First-principles data

With SCAN, we obtain for SnPbNF (Amm2) a theoretical E_gap of 0.72 eV.
Calculations on GaInO3 (gallium indium oxide) (Cm) with PBEsol yield a theoretical E_gap of 1.16 eV. Experiment gives GaInO3 (β-Ga2O3 type, C2/m) a band gap of 3.3 eV (approximate).
With r2SCAN, we obtain for BaHfSi3O9 (P-6c2) (remark: doubtful) a directionally averaged hole effective mass (harmonic mean) of 2.925 m_e.
Calculations on Zr5AsPTe4 (R3m) with PBE+D3(BJ) yield an enthalpy of formation of -1.12 eV per atom.
Calculations on PtSSe (P63mc) with optB88-vdW yield an enthalpy of formation of 0.02 eV per atom.
With PET-OMat-S (machine-learned potential), we obtain for TiO2-II (Pbcn) a volume per atom of 10.5 Å³ per atom. In the lab, TiO2 (P42/mnm) shows a volume of 10.41 Å³/atom (diffraction).
With PBEsol, we obtain for Hf3ZrSe8 (Amm2) (remark: doubtful: the gap is so narrow that the bands may be crossed or inverted) a theoretical E_gap of 0.09 eV.
With PET-OMat-S (machine-learned potential), we obtain for RuCoSi4 (ruthenium cobalt silicide) (R-3m) a K0 of 159 GPa.
Calculations on WTi3C4 (tungsten titanium carbide) (R-3m) (-2% biaxial strain in the (0001) plane) with PET-OMat-S (machine-learned potential) yield an energy difference ΔE with respect to the unstrained lattice of 14.65 meV atom⁻¹ and a mean biaxial stress (tension positive) of -11.73 GPa.
With HSE06@PBE, we obtain for AlGa3P4 (aluminum gallium phosphide) (P-43m) (+2.4% biaxial strain in the (001) plane, other dimensions held) a theoretical smallest direct gap of 2.197 eV.
Calculations on layered perovskite MoSr2O4 with PET-OMAD-S (machine-learned potential) yield a volume per atom of 13.7 Å³ per atom.
With PBEsol, we obtain for CdZn2O3 (cadmium zinc oxide) (P3m1) an enthalpy of formation of -1.28 eV per atom.
Calculations on In3NAs2 (I-4m2) with PBE+D3(BJ) yield a C44 of 32.20 GPa, a ν_VRH of 0.328, an estimated Vickers hardness (empirical correlation) of 4.016 GPa, a vL (polycrystal) of 4.197 km s⁻¹, a S-wave velocity of the polycrystalline material of 2.125 km s⁻¹ and a ΘD (elastic) of 246.3 K.
With PET-MAD-S 1.6 (machine-learned potential), we obtain for SiGe5 (P21) a K0 of 60 GPa.
Calculations on AlCo (Pm-3m) (on the lattice of TiCo) with PW91 yield a magnetic moment of 0.00 μB/atom.
With PBE, we obtain for the W-Mo compound WMo (Ama2) (+3.6% biaxial strain in the (010) plane) a volume per atom of 16.8 Å³ per atom.